When unstrained ZnO (phase not stated) is measured, the band gap is 3.4 eV (bulk, experimental value).
Q: What does GW (G0W0@HSE06) give for ZnO (zinc oxide) [P3m1] ((0001) in-plane biaxial strain of +1.2%)?
A: The calculated E_g is 2.94 eV.

Task: estimate the DFT-LDA result for V3Cu2 [I4/mmm] (at 6 gigapascals).
Answer: calculated E_g 0.00 eV

Task: estimate the HISS result for Ta4NbVC3 [P3m1].
Answer: calculated E_g 0.00 eV

Task: estimate the DFT (PBEsol) result for Sr6Ir3ZnCd2 [Cm].
Answer: calculated E_g 0.00 eV

Task: estimate the HSE06 hybrid DFT result for Ti6O [P-31m] (+1.2% uniaxial strain along [0001]).
Answer: calculated E_g 0.00 eV

Task: estimate the DFT (PBEsol) result for Mg3ZnO4 [Pmm2] (at 12 GPa).
Answer: calculated E_g 1.97 eV

Task: estimate the DFT (PBEsol) result for HfTiP [P4/nmm].
Answer: calculated E_g 0.00 eV

Task: estimate the HSE03+SOC result for Sc2SiTe [R-3m] ((10-10) in-plane biaxial strain of -1%).
Answer: calculated E_g 0.00 eV

Task: estimate the r2SCAN+SOC result for Ir3Zn [Pmmm].
Answer: calculated E_g 0.00 eV

Experimentally, unstrained Ag (Fm-3m) has a band gap of 0 eV (a metal, no gap).
Q: What does DFT-LDA give for 4H-silver [P6_3/mmc] ((0001) in-plane biaxial strain of -1%)?
A: The calculated E_g is 0.00 eV.

In the lab, unstrained BP (adamantine, F-43m) shows a band gap of 2.0 eV (300 K).
Q: What does DFT (PBEsol) give for wurtzite BP [P63mc] (+0.5% biaxial strain in the (10-10) plane)?
A: The calculated E_g is 0.83 eV.

Experiment gives ZnSnP2 (chalcopyrite, I-42d) a band gap of 1.6 eV.
Task: estimate the DFT-LDA result for ZnSnP2 (zinc tin phosphide) [P-4m2].
Answer: calculated E_g 0.40 eV

Task: estimate the M06-SX result for CsAgPo [P4/nmm].
Answer: calculated E_g 0.86 eV

Q: What does HSE06 hybrid DFT give for Mg3Hg2O5 [I4/mmm]?
A: The calculated E_g is 0.00 eV.

Q: What does B1WC give for Ra2LaSbO6 [R-3] (with the lattice vectors of Ra2LaBiO6)?
A: The calculated E_g is 4.80 eV.

Q: What does HSE06 hybrid DFT give for MgCdS2 [R3m] (+1% uniaxial strain along [0001])?
A: The calculated E_g is 2.93 eV.

Task: estimate the WC result for NiSiO3 (nickel metasilicate) [R-3] (under uniaxial strain of -2.25% in the [0001] direction, other dimensions fixed).
Answer: calculated E_g 0.98 eV

Q: What does LDA+U+SOC give for MgIn3O [Pm-3m]?
A: The calculated E_g is 0.00 eV.

Q: What does HSE06 hybrid DFT give for TaHfMo2P4 [Amm2]?
A: The calculated E_g is 0.00 eV.

Q: What does DD-RSH-CAM give for SnSiO4 [I-4] (uniaxial [100] strain of -3.6%)?
A: The calculated E_g is 8.07 eV.

Task: estimate the TPSSh result for BaSb2Al2O7 [R32] (uniaxial [11-20] strain of -1.2%).
Answer: calculated E_g 4.14 eV

Task: estimate the DFT (PBEsol) result for CaRu2GeAs [I4mm] (with the lattice vectors of SrRu2GeAs).
Answer: calculated E_g 0.00 eV

Q: What does optB88-vdW give for Ba2MgCdZn2Se6 [C2/m] ((010) in-plane biaxial strain of +0.8%)?
A: The calculated E_g is 1.88 eV.

Task: estimate the HSE06 hybrid DFT result for La3AgN3 [P4/mmm].
Answer: calculated E_g 0.00 eV

Q: What does optB86b-vdW give for Sr2MnO3 [Immm]?
A: The calculated E_g is 0.00 eV.

Task: estimate the GW (G0W0@r2SCAN) result for Na3In2GaO6 [P-31m] (+2% uniaxial strain along [0001]).
Answer: calculated E_g 3.96 eV

Q: What does HISS give for HfTa3Ga4Sb4 [I4mm]?
A: The calculated E_g is 0.00 eV.

Q: What does AM05 give for Ni3In2Te2 [R-3m]?
A: The calculated E_g is 0.00 eV.

Task: estimate the r2SCAN+D3(BJ)+SOC result for InAlSb2 [R3m].
Answer: calculated E_g 0.65 eV

Task: estimate the HSE06 hybrid DFT result for LaAuGa6 [P4/mmm] (at 10 gigapascals).
Answer: calculated E_g 0.00 eV

Q: What does PBEsol+U give for Mg4VPAs6 [Cm]?
A: The calculated E_g is 0.18 eV.

Task: estimate the DFT (PBEsol) result for WIr2Rh [Cmcm].
Answer: calculated E_g 0.00 eV